First-principles data

We ran HSE06 on Ni4CaGe6 (I-42m, No. 121) and found that its mean density of states in a window of roughly ±0.4 eV centred on EF is 0.320 states/eV per atom. When ZnY8Te4Se3 (R-3m, No. 166) is calculated with GAM, the mean density of states in a window of roughly ±0.4 eV centred on EF is 0.467 states/eV per atom. We ran HISS on a neutral Sn vacancy (site 1 of 3) in Ba2Pd3AuSn4 (P-4m2) (30-atom cell) and found that its mean density of states in a window of roughly ±0.4 eV centred on EF is 0.455 states/eV per atom. In experiments on bulk AgSbS2 (miargyrite, monoclinic, Cc), the band gap is 1.72 eV (powder, diffuse reflectance spectroscopy). When the (100) surface plane of AgSbS2 (P2/c, No. 13) (film 9.8 angstroms in thickness) is calculated with HSE12, the calculated min. direct gap is 2.110 eV.